First-principles data

We ran LDA on rock-salt SnTe in Fm-3m (+0.5% uniaxial strain along [111]) and found that its strain-induced change in total energy is 0.116 meV per atom and its uniaxial stress (tension positive) is 0.210 GPa.

We ran N12-SX on trigonal W2SSeTe2 in P3m1 (remark: doubtful) and found that its theoretical bandgap energy is 0.6 eV.

When PbH3BrClF in Pnma (at 4 GPa) is calculated with WC, the hole conductivity effective mass (directional harmonic mean) is 0.903 m₀.

We ran B3LYP on Al4Te4BrClI2 in P1 and found that its theoretical bandgap energy is 3.1 eV.

When hexagonal FeCoPt in P63/mmc (at 1.5 GPa) is calculated with r²SCAN, the average volume per atom is 13 Å³/atom.

We ran MACE-MPA-0 (machine-learned potential) on tetragonal Lu3Ta2N5O2 in I4/mmm and found that its min. optical phonon freq. at Γ (imag. as negative) is -172.8 cm-1.

When tetragonal Ti2Co3Ni2Al3 in P4mm (on the lattice of Ti2Ru3Ni2Al3) is calculated with MN15-L (remark: doubtful), the density of electronic states g(E) within roughly 0.2 eV on either side of the Fermi level is 0.483 states/eV per atom, the spin polarization near E_F is 19.74 % and the largest atomic spin magnetic moment is 1.878 μB.

When tetragonal SiS2 in P42/nmc (on the lattice of GeS2) is calculated with rVV10 (remark: doubtful: a control may not isolate what it is meant to, or may not be quite as described), the bulk modulus is 26 GPa.

When orthorhombic TiNb3B4 in Pmm2 is calculated with r²SCAN, the unit-cell parameter a is 3.137 Å, the b is 3.282 Å, the length of lattice vector c is 8.706 Å, the theoretical density is 6.853 g cm⁻³ and the mean nearest-neighbour distance is 2.129 Å.

When cubic LiCu3 in Pm-3m (on the lattice of AuCu3) is calculated with WC (remark: doubtful), the mean carrier speed at the Fermi energy is 8.007 10⁵ m/s.

When orthorhombic ZnCd3SeTe3 in Amm2 is calculated with LAK (remark: doubtful: it includes the strain energy of another functional's geometry), the formation energy is -0.7 eV atom⁻¹.

We ran PBEsol on triclinic Mg2V2O7 (-0.5% uniaxial strain along [010]) (remark: doubtful) and found that its hole conductivity effective mass (directional harmonic mean) is 2.454 m₀.

We ran B3PW91 on triclinic N in P-1 (at 1 GPa) and found that its theoretical bandgap energy is 8.8 eV. As measured, N2 (Pa-3) has an optical gap of 8.5 eV (film, 6 K, VUV absorption).

When rhombohedral PdCuO2 in R-3m is calculated with r²SCAN, the density of electronic states g(E) within roughly 0.2 eV on either side of the Fermi level is 0.790 states/eV per atom and the mean carrier speed at the Fermi energy is 3.008 10⁵ m/s.

When trigonal Pb2Cd4SSe5 in P3m1 is calculated with PBEsol, the hole conductivity effective mass (directional harmonic mean) is 1.010 m₀.

When tetragonal Co2NiGa in P4/mmm is calculated with r²SCAN, the formation energy is -0.1 eV atom⁻¹.